Simulation summary

In3PAsSb (space group Pm), under uniaxial strain of -2.4% in the [100] direction by r2SCAN => unit cell dimension a 7.410 angstrom, unit-cell parameter b 4.418 angstrom, cell length c 10.75 angstrom, density ρ 5.399 g/cm³, mean NN distance 2.618 angstrom, minimum first-shell distance around Sb 2.765 angstrom
NbRb2Br2I4 (space group C2/m), under uniaxial strain of +1% in the [100] direction by r2SCAN => unit cell dimension a 10.53 angstrom, unit-cell parameter b 11.75 angstrom, cell length c 7.780 angstrom, density ρ 4.358 g/cm³, mean NN distance 2.916 angstrom, minimum first-shell distance around Nb 2.548 angstrom
MgGa2SSe3 (space group P1), +2% uniaxial strain along [001] by HSE06 => unit cell dimension a 5.642 angstrom, unit-cell parameter b 5.721 angstrom, cell length c 6.797 angstrom, density ρ 4.097 g/cm³, mean NN distance 2.375 angstrom, distance from gallium to the furthest atom in its first coordination sphere 2.425 angstrom
Pt2Mo (space group Immm), ε_biax = +2% in the (010) plane by r2SCAN => unit cell dimension a 2.812 angstrom, unit-cell parameter b 3.877 angstrom, cell length c 8.473 angstrom, density ρ 17.48 g/cm³, mean NN distance 2.754 angstrom, minimum first-shell distance around Mo 2.761 angstrom; vs measured: Pt2Mo (Immm): a = 2.748, b = 3.915, c = 8.238 Å (diffraction, on the paper's own axes)
SnTiAgS4 (space group Imma), under uniaxial strain of -1% in the [001] direction by r2SCAN => unit cell dimension a 7.282 angstrom, unit-cell parameter b 7.685 angstrom, cell length c 10.65 angstrom, density ρ 4.488 g/cm³, mean NN distance 2.479 angstrom, minimum first-shell distance around Ag 2.486 angstrom
CuO (space group R3m), +1.6% biaxial strain in the (0001) plane by r2SCAN => unit cell dimension a 3.168 angstrom, cell length c 23.39 angstrom, density ρ 5.845 g/cm³, mean NN distance 1.930 angstrom, minimum first-shell distance around O 1.928 angstrom, distance from oxygen to the furthest atom in its first coordination sphere 1.951 angstrom; vs measured: unstrained CuO (monoclinic, C2/c): density = 6.4 g/cm³ (298 K)
SnNiAu (space group P-62m) by r2SCAN => unit cell dimension a 7.395 angstrom, cell length c 3.203 angstrom, density ρ 12.30 g/cm³, mean NN distance 2.660 angstrom, minimum first-shell distance around Sn 2.604 angstrom, distance from tin to the furthest atom in its first coordination sphere 3.203 angstrom
LaFCl2 (space group R3m), at 2 GPa by HSE06+D3 => unit cell dimension a 4.136 angstrom, cell length c 18.27 angstrom, density ρ 4.212 g/cm³, mean NN distance 2.673 angstrom, minimum first-shell distance around La 2.388 angstrom, distance from lanthanum to the furthest atom in its first coordination sphere 2.388 angstrom